First-principles data

ordered MoS1.5Se0.5, 2D form, +0.5% in-plane biaxial strain; PBEsol (remark: doubtful); electron affinity: 4.32 eV
CdHg5Te6 (C2), +3% biaxial strain in the (001) plane; LDA; energy relative to the unstrained cell: 11.37 meV/atom; mean in-plane stress, positive in tension: 1.979 GPa
monoclinic ordered Si0.5Ge0.5 (#8); PBEsol (remark: doubtful: the gap is so narrow that the bands may be crossed or inverted); computed band gap: 0.08 eV; vs experimental value: Si0.5Ge0.5 (alloy, amorphous): optical gap = 1.43 eV (film, hydrogenated a-Si,Ge:H, about 50 at.% Ge, magnetron sputtered, Tauc plot)
AuAgSn8 (C222); PBEsol; longest distance from Ag to its first shell of neighbours: 2.898 Å
Pd4GeSi (P-6m2), on the lattice of Ru4GeSi; PBE; density of states within about 0.2 eV of the Fermi level: 0.435 states/eV per atom
zinc-blende gallium monoarsenide (#216), biaxially strained by +3% in the (001) plane; SCAN; volume: 23.5 Å³/atom; vs experimental value: unstrained GaAs (F-43m): volume = 22.59 Å³/atom (diffraction)
monoclinic K4AgAuBi2 (#12), (100) biaxial strain, ε∥ = +1%, ε⊥ = 0; PBE+D3(BJ); computed band gap: 1.07 eV
Cd3Zn3S4Se2 (P3m1), -3% biaxial strain in the (0001) plane; PET-MAD-S 1.6 (machine-learned potential); energy relative to the unstrained cell: 14.23 meV/atom; mean in-plane stress, positive in tension: -3.350 GPa
orthorhombic magnesium cobaltite (#59), biaxially strained by -2.4% in the (100) plane; r²SCAN; computed band gap: 1.41 eV
In3Ga3AlP7 (R3m); PBE+D3(BJ) (remark: doubtful: it includes the strain energy of another functional's geometry); formation energy: -0.33 eV/atom
FeNiGe2 (Pmc21), -2.25% biaxial strain in the (001) plane; rSCAN; density of states within about 0.2 eV of the Fermi level: 0.520 states/eV per atom; spin polarisation near the Fermi level: -48.55 %; largest spin moment on one atom: 1.926 μB
chalcopyrite CGSe (#122), biaxially strained by -0.75% in the (001) plane; PET-OMat-S (machine-learned potential); volume: 22.5 Å³/atom; vs experimental value: unstrained CuGaSe2 (I-42d): volume = 21.76 Å³/atom (293 K, diffraction)
tetragonal ordered MgS0.5Se0.5 (#115), -1.6% uniaxial strain parallel to [001]; PBEsol; static dielectric constant: 7.0
orthorhombic NbMoRuCo (#47), biaxially strained by -0.5% in the (100) plane; PBEsol; lattice constant a: 3.719 Å; lattice constant b: 3.837 Å; lattice constant c: 3.899 Å; density: 10.41 g/cm³; mean distance to the nearest neighbour: 2.672 Å; shortest distance from Co to its first shell of neighbours: 2.672 Å
orthorhombic ordered SnHf0.5Ti0.5O3 (#38), ε = +2.4% along [001], all other strain components zero; PBEsol; mean distance to the nearest neighbour: 1.972 Å; shortest distance from O to its first shell of neighbours: 1.818 Å; longest distance from O to its first shell of neighbours: 2.201 Å
rhombohedral Ti3VC2N2 (#160), biaxially strained by -3% in the (0001) plane; PBEsol; strain normal to the (0001) plane: 2.000 %
rhombohedral ordered Ge0.5Sn0.5S0.5Te0.5 (#160); PBE0@PBE; computed band gap: 1.10 eV
trigonal ordered MoSe1.5Te0.5 (#156); GW (G0W0 from PBE); computed smallest direct gap: 1.447 eV; vs experimental value: MoSe1.5Te0.5 (alloy, P63/mmc): optical gap = 1.42 eV (1 layer, photoluminescence peak)
trigonal TiSiC2 (#156), biaxially strained by -1% in the (0001) plane; r²SCAN; computed band gap: 1.24 eV
tetragonal Li4SrSe2I2 (#123), -1% uniaxial strain parallel to [110]; PBEsol; lattice constant a: 4.662 Å; lattice constant c: 11.30 Å; density: 3.565 g/cm³; mean distance to the nearest neighbour: 2.670 Å; shortest distance from Se to its first shell of neighbours: 2.466 Å; longest distance from Se to its first shell of neighbours: 2.466 Å
trigonal AlBN2 (#156), under 8 GPa; PBEsol+D3(BJ); mean electron effective mass: 0.47 m_e
WMo3SeTe7 (Pm); r2SCAN+rVV10; density of states within about 0.4 eV of the Fermi level: 0.299 states/eV per atom
CuFe2S4 (Fd-3m), at 1.5 GPa; PBEsol (remark: doubtful: two programs disagree under PBEsol); largest spin moment on one atom: 0.985 μB
stannite Cu2CdGeSe4 (I-42m); r²SCAN; formation energy: -0.42 eV/atom